First-principles data

crystal	symmetry	case	method	remark	result	experimental value
HfSSe	#156	-	DFT (PBE)	-	directional harmonic mean hole mass ⟨1/m_h*⟩⁻¹ 0.305 m₀	-
MgCdSn₂O₆	#146	-	DFT (PBEsol)	-	average high-frequency dielectric constant 4.372; polarization-averaged long-wavelength refractive index 2.091	-
La₂NiSi₃	#187	-	SevenNet-l3i5 (machine-learned potential)	-	cell volume per atom 21.1 Å^3/atom	-
L12 lanthanum tristannide	-	-	DFT (PBEsol)	-	cell volume per atom 26.5 Å^3/atom	volume = 27.17 Å³/atom (diffraction)
Mg5S4Te	I-4m2	(100) surface, 4.1 Å film	DFT-LDA	doubtful: it includes the strain energy of another functional's geometry	γ_surf 0.57 J m-2	-
ordered Sb₂Se₀.₅Te₂.₅	-	neutral selenium antisite on the tellurium site (site 2 of 3) in a sheet, 20-atom cell, from the pure elements	r2SCAN meta-GGA	doubtful: it includes the strain energy of another functional's geometry	formation energy E_f -0.15 eV	-
TiPt₈	#139	neutral platinum vacancy (next to 10 Pt and 2 Ti), 27-atom cell	DFT (PBE)	-	near-Fermi-level density of states (DOS, window half-width ≈ 0.4 eV) 0.812 states/eV per atom	-
CsCl-type rubidium iodide	-	(110) surface plane, 15.4 Å film	DFT (PBEsol)	-	valence band maximum below the vacuum level 4.97 eV	RbI (Fm-3m): ionisation energy = 7.3 eV (photoemission threshold)